Computed values

HSE run on SrVSi2O7 (space group Cmcm) finished: largest absolute integrated magnetization in any V atomic sphere = 0.71 μB
r²SCAN run on iron platinum germanide Fe₂PtGe (space group P4/mmm) finished: mean atoms-in-molecules (AIM) basin volume for Fe = 10.9 Å3, mean atoms-in-molecules (AIM) basin volume for Pt = 18.8 Å3, mean atoms-in-molecules (AIM) basin volume for Ge = 13.8 Å3
r2SCAN+U run on MgFe(SeO₄)₂ (space group I-4m2) finished: K0 = 94 GPa
r²SCAN run on TiFe₂Al₅ intermetallic (space group I4/mmm) finished: d(log moment)/d(log volume) = 0.94, modulus of hydrostatic compression = 124 GPa
HSE run on GaAsO₄ (space group I-4) finished: calculated VBM–CBM gap = 5.7 eV
r2SCAN+rVV10 run on Tl2CuNbS4 (space group Fddd) finished: mean atoms-in-molecules (AIM) basin volume for Tl = 30.6 Å3, mean atoms-in-molecules (AIM) basin volume for Cu = 13.4 Å3, mean atoms-in-molecules (AIM) basin volume for Nb = 13.5 Å3, mean atoms-in-molecules (AIM) basin volume for S = 28.6 Å3
r²SCAN run on magnesium iron ruthenium carbide MgFe₂RuC (space group P4/mmm) finished: ε2^inter(0.5 eV) = 45, ε2^inter(0.75 eV) = 43, ε2^inter(1 eV) = 39, ε2^inter(1.25 eV) = 29, ε2^inter(1.5 eV) = 20, ε2^inter(2 eV) = 16
r²SCAN run on Pt9CuSb2 (space group P4/mmm) finished: C_abs/V of a small sphere in water (400–700 nm) = 9.6 μm²/μm³, C_abs/V of a small sphere in water (700–1350 nm) = 2.5 μm²/μm³
r2SCAN+rVV10 run on Cu2HgGeTe2Se2 (space group Fmm2) finished: ratio of bulk to shear moduli (K/G) = 2.68, longitudinal wave speed cL = 3.66 km s⁻¹, vt = 1.82 km s⁻¹, Debye-averaged speed of sound = 2.05 km s⁻¹, Debye temperature = 207 K, κ_min = 0.47 W/(m K)
r²SCAN run on magnesium palladium telluride MgPd₄Te (space group Amm2) finished: ħω_p (intraband, unscreened) = 4.91 eV, minimum principal-axis bare plasma energy ħω_p,min = 4.10 eV, −ε1/ε2 at 633 nm = 0.18, αs (opaque sample) = 40 %, light transmittance τv of a 10 nm layer = 25 %, width of the photon-energy range with hyperbolic dispersion = 0.00 eV
r²SCAN run on Sr(N₃)F (space group P2₁/m) finished: elastic constant C46 = 2.6 GPa
r²SCAN run on Sc₃RhZn₂ intermetallic (space group Cmmm) finished: maximum ρλ over the transport axes = 19.3 ×10⁻¹⁶ Ω m²
r²SCAN run on SrCa₂Al₉ intermetallic (space group R-3m) finished: Ca NQCC (absolute value) = 0.280 MHz, position of the highest-frequency peak in the calcium NQR spectrum = 0.060 MHz
r²SCAN run on MgCN2 (space group P63/mmc) finished: electron DOS effective mass = 1.9 mₑ, NC (300 K) = 6.7e+19 cm⁻³, energy offset of the second conduction band from the first = 1.20 eV, valence-band hole effective mass = 1.9 mₑ, density of states effective mass of holes = 3.4 mₑ, NV (300 K) = 1.5e+20 cm⁻³
r²SCAN run on Sr₃Au₄In₄ intermetallic (space group Immm) finished: ωp = 3.84 eV, Fermi-surface rms average of vF = 6.34 ×10⁵ m/s, figure of merit ρ0λ = 22.9 ×10⁻¹⁶ Ω m², ωp,min = 3.51 eV, Drude plasma energy (maximum over directions) = 4.12 eV, best-axis ρλ = 20.2 ×10⁻¹⁶ Ω m²
r²SCAN run on Nb6Mo5Ir (space group Immm) finished: ε2^inter(0.5 eV) = 113, ε2^inter(0.75 eV) = 55, ε2^inter(1 eV) = 41, ε2^inter(1.25 eV) = 39, ε2^inter(1.5 eV) = 39, ε2^inter(2 eV) = 30
r²SCAN run on Pd2Au5Zn5 (space group C2/m) finished: maximum ρλ over the transport axes = 14.4 ×10⁻¹⁶ Ω m²
r²SCAN run on barium zinc silicide Ba₂Zn₅Si (space group Cmcm) finished: ε1 at 633 nm = -10, absorptive part ε2 of the complex permittivity for 633 nm light = 20
r²SCAN run on CaYNi₂In₄ intermetallic (space group Amm2) finished: E_f = -0.5 eV per atom
r2SCAN+rVV10 run on ZnC4N2S4O8F12 (space group P21/c) finished: elastic constant C44 = 8.6 GPa, elastic constant C55 = 8.4 GPa, elastic constant C66 = 10.9 GPa, elastic constant C15 = 2.9 GPa, elastic constant C25 = 0.1 GPa, elastic constant C35 = 1.2 GPa
r2SCAN+rVV10 run on BaFe2Se3 (space group Pm) finished: K0 = 38 GPa [measured: BaFe2Se3 (Pnma): bulk modulus 33 GPa (powder, synchrotron X-ray diffraction in a diamond anvil cell with helium)]
r²SCAN run on Au₆InO₈Cl (space group Fm-3m) finished: closest Au–O contact distance = 2.08 angstrom, closest In–O contact distance = 2.35 angstrom, closest Au–Cl contact distance = 3.50 angstrom
r2SCAN+rVV10 shifted to the HSE06 gap run on LaHBr₂ (space group P6₃/mmc) finished: RI (long-wavelength limit) = 2.03, ion-clamped dielectric constant = 4.12, real part of the complex refractive index at 589 nm = 2.09, static electronic birefringence = 0.080, birefringence at 589 nm = 0.092, Abbe number Vd = 25
r²SCAN run on barium magnesium silicide BaMg₂Si (space group P4/nmm) finished: CIELAB lightness L* = 77, CIE a* = -2, CIELAB yellow-blue coordinate b* = -2, C*ab = 3
r²SCAN run on BaNb2N4 (space group Cc) finished: elastic constant C46 = -1.6 GPa
r2SCAN shifted to the HSE06 gap run on francium lead oxide Fr₂PbO₃ (space group Cmcm) finished: a-axis refractive index at 589 nm = 2.06, nb(589 nm) = 2.09, refractive index at 589 nm for light polarized along c = 2.11
r2SCAN+U shifted to the HSE06 gap run on calcium aluminum vanadium oxide Ca₂AlVO₅ (space group Cm) finished: RI (long-wavelength limit) = 1.95, ion-clamped dielectric constant = 3.81, real part of the complex refractive index at 589 nm = 2.08, static electronic birefringence = 0.319, birefringence at 589 nm = 0.574, E_onset (direct absorption, α = 1/μm) = 2.78 eV
r²SCAN run on Mg₅Pd₃ intermetallic (space group I4/mcm) finished: wavelength of the reflectance dip = 430 nm, reflectance R(λ_dip) = 52 %
r²SCAN run on La₅Ni₂Ga intermetallic (space group I4/mcm) finished: C_abs/V of a small sphere in water (400–700 nm) = 17 μm²/μm³, C_abs/V of a small sphere in water (700–1350 nm) = 4.0 μm²/μm³
r²SCAN run on YbGaGe (space group P63/mmc) finished: number of electrons in occupied 5d states per Yb atom = 1.8, band center ε_5d − EF of occupied Yb states = -4.04 eV, number of electrons in occupied 4f states per Yb atom = 13.8, band center ε_4f − EF of occupied Yb states = -0.41 eV, number of electrons in occupied 4s states per Ga atom = 0.9, band center ε_4s − EF of occupied Ga states = -7.42 eV
r2SCAN+rVV10 run on C₅H₁₄Cl₂N₂O₃Pt (space group P-1) finished: electron effective mass along a direction 8° from [100] = 9.4 mₑ, electron m* at 5° relative to the c axis = 16 mₑ
r²SCAN run on calcium vanadium platinum silicide Ca₂VPt₃Si₄ (space group P-4m2) finished: elastic constant C11 = 184 GPa, elastic constant C12 = 78.1 GPa, elastic constant C13 = 111 GPa, elastic constant C33 = 189 GPa, elastic constant C44 = 54.1 GPa, elastic constant C66 = 48.0 GPa